Simulation summary

* BaSrTi2O6 in P4/mmm: MACE-MPA-0 (machine-learned potential) volume 12.7 Å³/atom
* lithium titanium silicate (Li₂TiSiO₅) in #129: rigid-ion Morse (force field) (remark: doubtful: it relaxed to a cell whose proportions differ from the given one's by over 8%) volume 9.7 Å³/atom
* corundum vanadium sesquioxide in #167: SevenNet-l3i5 (machine-learned potential) (remark: doubtful: it relaxed to a cell whose proportions differ from the given one's by over 8%) volume 10.7 Å³/atom; vs measured: volume = 9.88 Å³/atom (diffraction)
* MoW₂Si₆ in #21: DFT-PBEsol volume 13.3 Å³/atom
* Y₃LiS₃Te₂ in #189: MACE-MPA-0 (machine-learned potential) volume 39.2 Å³/atom
* Li4SeS3 in P3m1: r2SCAN+rVV10 volume 16.9 Å³/atom
* NaLaTi2O6 in I-42m: PET-MAD-S 1.6 (machine-learned potential) volume 11.5 Å³/atom
* hexagonal WO3 in P6/mmm: DFT-r2SCAN volume 14.9 Å³/atom; vs measured: volume = 14.99 Å³/atom (diffraction)
* orthorhombic Sb2Se3 in Pnma: rev-vdW-DF2 volume 27.4 Å³/atom; vs measured: volume = 27.09 Å³/atom (diffraction)
* ordered Ba₀.₅Sr₀.₅Hf₀.₅Ti₀.₅O₃ in #82: SevenNet-0 (machine-learned potential) volume 13.6 Å³/atom
* Al4As3P in P63mc: DFT-PBEsol volume 22.3 Å³/atom
* Bi₅SnNa₂ in #139: DFT-PBEsol volume 28.6 Å³/atom